Calculated properties

HSE predicts that tetragonal PdCuSn4 in P4/mmm (keeping the PdAgSn4 lattice) has a calculated bandgap of 0.0 eV.

MS-B86bl gives orthorhombic Mg2FeO4 in Cmmm (parallel magnetic moments) a calculated bandgap of 0.0 eV.

DSH predicts that tetragonal LiLa2AgO2Se2 in P-4m2 (keeping the LiLa2AgO2S2 lattice) has a calculated bandgap of 3.7 eV.

GGA-PBEsol predicts that hexagonal Ni3Sn has a calculated bandgap of 0.0 eV. When it is measured, the band gap is 0 eV (a metal, no gap).

TM gives cubic Mg6TiO8 in Fm-3m a calculated bandgap of 3.7 eV.

r²SCAN gives tetragonal ScTiPd6 in P4/mmm a calculated bandgap of 0.0 eV.

HSEsol gives 6R-TaSe2 in R3m a calculated bandgap of 0.0 eV. Experimentally, TaSe2 (phase not stated) has a band gap of 0 eV (a metal, no gap).

HSE predicts that InAlPSb in Pmmm (on the lattice of InGaPSb) has a calculated bandgap of 0.0 eV.

DFT-LDA predicts that tetragonal SrCrFeP2 in I-4m2 (remark: doubtful: it relaxed to a cell whose proportions differ from the given one's by over 8%) has a calculated bandgap of 0.0 eV.

HSE predicts that rhombohedral Ba6Pt5O15 in R32 (remark: doubtful: a missing or small moment may come from starting with too little spin, or none) has a calculated bandgap of 1.2 eV.

HSE12 predicts that Li2TeCl6 in P-31c has a calculated bandgap of 4.0 eV.

vdW-DF3-opt2 predicts that α-NbO2 has a calculated bandgap of 0.4 eV. Measurements on NbO2 (I41/a) find a band gap of 0.88 eV.

r²SCAN gives CrRu2 in C2/m (+2.4% biaxial strain in the (001) plane) a calculated bandgap of 0.0 eV.

HSE gives zinc-blende MnTe (+1.5% equibiaxial strain in (111), other strain components zero) (remark: doubtful) a calculated bandgap of 1.3 eV. Measurements on MnTe (zincblende, F-43m) find a band gap of 3.2 eV (film).

mBJ predicts that monoclinic Zn5SeTe4 in Cm (+3% [001] uniaxial strain) has a calculated bandgap of 2.2 eV.

ωB97X gives rhombohedral CdCN2 in R-3m ((0001) biaxial strain, ε = -0.8%) a calculated bandgap of 8.4 eV.

r²SCAN predicts that S8O in Pca21 (at 8 GPa) has a calculated bandgap of 2.0 eV.

r²SCAN-L predicts that orthorhombic NbNi3 in Pmmn has a calculated bandgap of 0.0 eV.

mBJ gives SrMg2P2O8 in R-3 (on the lattice of SrMg2As2O8) a calculated bandgap of 7.3 eV.

DFT-LDA predicts that tetragonal Ag5Cu3 in I4mm (-1% [100] uniaxial strain) has a calculated bandgap of 0.0 eV.

OFR2 predicts that tetragonal NiVGe in I4/mmm (keeping the TiVGe lattice) has a calculated bandgap of 0.0 eV.

DFT-LDA predicts that orthorhombic Ir2NbVO8 in Pmmm has a calculated bandgap of 0.0 eV.

SCAN0 predicts that trigonal BeMg2Se2Te in P3m1 has a calculated bandgap of 4.1 eV.

BLYP predicts that monoclinic Cd3Zn4SSe6 in Cm has a calculated bandgap of 1.0 eV.

M06-2X predicts that orthorhombic BaAu2GeS2Se2 in P21212 has a calculated bandgap of 3.7 eV.

HISS predicts that trigonal HfNbS4 in P-3m1 (+2.4% uniaxial deformation along [1-100], cell otherwise fixed) has a calculated bandgap of 0.0 eV.

revPBE0 predicts that tetragonal Ca3AsClBr2 in P4/mmm has a calculated bandgap of 3.3 eV.

r²SCAN predicts that Be2CuAlTe4 in I-42m has a calculated bandgap of 1.9 eV.

r²SCAN+SOC gives cubic SrVF6 in Fm-3m (keeping the SrMoF6 lattice) a calculated bandgap of 0.0 eV.

evGW0@PBEsol gives PbGe4O9 in C2 (+3.6% uniaxial strain along [100], other dimensions held) a calculated bandgap of 5.3 eV.

rMS-RPBEl predicts that Ba3RuSb2O6 in P-3m1 has a calculated bandgap of 0.0 eV.

HSEsol gives MoRu2Zn in Fm-3m a calculated bandgap of 0.0 eV.